Computed values

With PBE, we obtain for La3Tl (Pm-3m) an enthalpy of formation of -0.24 eV/atom.

With LAK, we obtain for Nb2MnFe (P4/mmm) a DOS within ~0.2 eV of E_F of 0.649 states/eV per atom, a spin polarisation near the Fermi level of 38.65 % and a maximum atom-resolved spin moment of 2.490 μB.

With SevenNet-l3i5 (machine-learned potential), we obtain for PbGe2SiO8 (P2) an enthalpy of formation of -1.56 eV/atom.

Calculations on Hf2NbCr2N5 (R3m) (-1% (0001) biaxial strain) with LDA (remark: doubtful) yield a DOS within ~0.2 eV of E_F of 0.496 states/eV per atom, a spin polarisation near the Fermi level of 20.83 % and a strain energy per atom of 3.258 meV/atom.

Calculations on InAlN2 (R3m) ([0001] axis strained by +1.6%, remaining dimensions unchanged) with revTPSS (remark: doubtful: the gap is so narrow that the bands may be inverted) yield a hole effective mass (harmonic mean over directions) of 0.173 m_e.

With MACE-MPA-0 (machine-learned potential), we obtain for Pb2HfRuO6 (I4mm) an enthalpy of formation of -1.91 eV/atom.

Calculations on ZrAs (zirconium monoarsenide) (Fm-3m) (+0.5% (001) biaxial strain) with r²SCAN yield a DOS within ~0.2 eV of E_F of 0.502 states/eV per atom and a mean Fermi speed of 7.403 10⁵ m/s.

With PBEsol, we obtain for Al3GaN4 (P3m1) a theoretical energy band gap of 3.30 eV. In the lab, Al0.75Ga0.25N (alloy, wurtzite, P63mc) shows a band gap of 5.25 eV (film, 300 K, deep-UV photoluminescence).

Calculations on ZrSiC2 (P6_3mc) with PBEsol yield a theoretical energy band gap of 0.78 eV.

With PBEsol, we obtain for cubic ScPb2TaO6 (Fm-3m) a relative energy vs. the P4/mmm polymorph of -21.45 meV/atom.

With PBEsol, we obtain for MgCdZn2S4 (P3m1) (-0.5% (0001) biaxial strain) an atomic volume of 21.2 Å³ per atom.

With LDA, we obtain for β-TaNO (+0.8% (010) biaxial strain) an atomic volume of 10.5 Å³ per atom. In the lab, unstrained TaNO (P21/c) shows a volume of 10.66 Å³/atom (diffraction).